Simulation summary

In experiments on CaSnN2 (R-3m), the band gap is 2.3 eV (UV-vis diffuse reflectance). the calcium tin nitride CaSnN₂ in R3̄m (start: r²SCAN) was studied in G0W0@r²SCAN, where its minimum over k of E$_c$(k) − E$_v$(k) in r2SCAN-based G0W0 equals 2.95 eV and its energy of the minimum direct gap above E$_g$ in r²SCAN-based G₀W₀ equals 0.00 eV.
Within r2SCAN meta-GGA, interstitial H in ScMg2 in P-3m1 is found to have a change in total cell magnetisation on addition of one hydrogen atom of -1.27 μ_B.
Within r2SCAN meta-GGA, Co$_2$Ni$_7$ in #162 is found to have a modulus of rigidity of 108 GPa and a Young's modulus (Y) of 279 GPa.
the rubidium palladium iodide Rb₈PdI₆ in Pm3̄m was studied in r²SCAN+rVV10, where its modulus of rigidity equals 7 GPa and its Young's modulus (Y) equals 19 GPa.
Within r2SCAN meta-GGA, LaScN2 in P63/mmc is found to have a mass per unit volume of 6.14 g cm⁻³ and a cohesive energy of 6.09 eV atom⁻¹.
CsNaLiBi in P-3m1 was studied in r²SCAN+rVV10, where its E$_{form}$ equals -0.53 eV atom⁻¹.
Within r²SCAN+U, Cu$_2$NiTiO$_4$ in #13 is found to have a modulus of rigidity of 50 GPa and a Young's modulus (Y) of 135 GPa.
Within r2SCAN meta-GGA, BaZn$_3$Al$_2$ in #5 is found to have a bulk modulus B$_0$ of 57 GPa.
the (10$\bar{1}$) Sc$_2$TiO$_5$ surface in #15 was studied in band alignment (HSE06, as a correction to r²SCAN) (remark: about 0.9 eV more on a face of like energy), where its hole barrier height Φ$_h$ from GaAs (HSE06) equals 2.21 eV.
Within HSE06 hybrid DFT, SrGd$_{11}$Cu$_3$ZrO$_{24}$ in #1 is found to have a calculated VBM–CBM gap of 2.19 eV.
Within r²SCAN+rVV10, Sr$_4$GeTe$_2$ in #55 is found to have a mass per unit volume of 4.22 g cm⁻³, a decomposition energy (negative if stable) of 69 meV/atom and a cohesive energy of 3.79 eV atom⁻¹.
Ti$_{18}$Al$_5$Sn$_7$N$_9$ in #1 was studied in r2SCAN meta-GGA, where its bulk modulus B$_0$ equals 150 GPa.